DFT results

formula  symmetry  case  method  remark  result  observed
ScTi3C4  Cmmm  -3% isotropic strain within the (010) plane  DFT-PBE  -  atomic volume 10.3 Å³ per atom  -
La4Zr3O12  R-3  +1.6% isotropic strain within the (10-10) plane  PET-MAD-S 1.6 (machine-learned potential)  -  E(ε) − E(0) 4.776 meV/atom; ⟨σ_∥⟩ (tension positive) 3.418 GPa  -
wurtzite HgTe  -  starting from the wurtzite structure  Stillinger-Weber (force field)  -  elastic constant C44 13.02 GPa; Poisson's ratio ν_H in the Hill approximation 0.347; longitudinal wave speed c_L in a polycrystal 2.759 km/s; S-wave velocity of the polycrystalline material 1.336 km/s; Debye temperature from elastic constants 138.4 K  HgTe (F-43m): Poisson's ratio = 0.35 (290 K, Hill average from single-crystal stiffnesses), longitudinal speed of sound = 2.76 km/s (298 K); HgTe (sphalerite, F-43m): Debye temperature = 141 K
GeSnSe4  -  sheet  DFT-PBEsol  -  VBM depth below vacuum 5.73 eV  -
Co2PtPd3Ni6  Pmm2  -  MACE-MPA-0 (machine-learned potential)  -  polycrystalline shear modulus in the Voigt-Reuss-Hill approximation 81.47 GPa; VRH-averaged elastic modulus E 214.6 GPa; Poisson's ratio ν_H in the Hill approximation 0.317; longitudinal wave speed c_L in a polycrystal 5.301 km/s; S-wave velocity of the polycrystalline material 2.743 km/s; Debye temperature from elastic constants 393.1 K  -
WGeSi2O8  C2/m  under uniaxial strain of -0.5% in the [010] direction  PET-OMat-S (machine-learned potential)  -  atomic volume 9.5 Å³ per atom  -
Pt3S2Se4  C2/m  -  PET-MAD-S 1.6+D3(BJ) (machine-learned potential)  doubtful: it relaxed to a cell whose proportions differ from the given one's by over 8%  softest optical mode frequency at q = 0 (negative if unstable) 89.97 1/cm  -
TiPtSi2  Pmn21  -  DFT-PBEsol  -  atomic volume 15.1 Å³ per atom  -
Ga2B3As5  R3m  -  DFT-PBEsol  -  atomic volume 17.0 Å³ per atom  -
La2ScAlO6  I4/m  -  DFT-PBEsol  -  D_calc 6.246 g/cc; mean nearest-neighbour distance 2.030 Å; length of lattice vector a 5.494 Å; cell length c 7.852 Å; average nearest-neighbor distance at the 4-coordinate La site 2.470 Å  -
MnFePtPd  Pmmm  cell parameters taken from MnFePtNi  DFT-PBEsol  -  density of states N(E) averaged over approximately E_F ± 0.2 eV 1.111 states/eV per atom; mean Fermi velocity ⟨v_F⟩ 3.190 10⁵ m/s; spin polarization near E_F 35.09 %; maximum local spin moment 2.543 μ_B  -
Ga4TeSeS2  P3m1  -  SevenNet-0+D3(BJ) (machine-learned potential)  -  elastic constant C44 6.80 GPa; Poisson's ratio ν_H in the Hill approximation 0.266  -
Si3As4  I-43d  -  PET-OMat-S (machine-learned potential)  -  atomic volume 21.7 Å³ per atom  -
TiAs  P63/mmc  starting from the P63/mmc structure  PET-OMat-S (machine-learned potential)  -  elastic constant C44 111.9 GPa; Poisson's ratio ν_H in the Hill approximation 0.256; longitudinal wave speed c_L in a polycrystal 5.979 km/s; S-wave velocity of the polycrystalline material 3.424 km/s; Debye temperature from elastic constants 436.6 K  -
MgCr2O4  Cmc21  -  DFT-PBE  -  atomic volume 9.6 Å³ per atom  MgCr2O4 (Fd-3m): volume = 10.33 Å³/atom (diffraction)
ordered Cd0.5Zn0.5  P-6m2  -  DFT (LDA)  -  atomic volume 17.4 Å³ per atom  -
vacancy-ordered double perovskite Cs2SnCl6  -  -  HSEsol  -  calculated direct gap E_g,dir 3.942 eV  optical gap = 4.66 eV (diffuse reflectance)
14H-SiC  -  -  DFT-PBE  -  atomic volume 10.5 Å³ per atom  volume = 10.35 Å³/atom (diffraction)
Li4CaHgSn2  R-3m  -  DFT-PBEsol  -  density of states N(E) averaged over approximately E_F ± 0.2 eV 0.355 states/eV per atom  -
Pb3GeTe4  P4/mmm  -  LAK  -  atomic volume 35.6 Å³ per atom  -
Nb2WMoS8  P3m1  +3% biaxial strain in the (0001) plane, other dimensions held  PBE+D3(BJ)  doubtful  density of states N(E) averaged over approximately E_F ± 0.4 eV 0.364 states/eV per atom  -
rhombohedral LaFeO3  R-3c  spins ferromagnetic  DFT-PBE  -  atomic volume 11.9 Å³ per atom  LaFeO3 (Pnma): volume = 12.11 Å³/atom (diffraction)
SnSi11  Cm  -  PET-OMat-S (machine-learned potential)  -  Debye temperature from elastic constants 527.6 K  -
MnFePtNi  Pmmm  under uniaxial strain of -3% in the [100] direction  DFT-PBE  -  density of states N(E) averaged over approximately E_F ± 0.2 eV 1.057 states/eV per atom; spin polarization near E_F -50.71 %; maximum local spin moment 3.394 μ_B; E(ε) − E(0) 4.197 meV/atom; uniaxial normal stress (compression negative) -3.484 GPa  -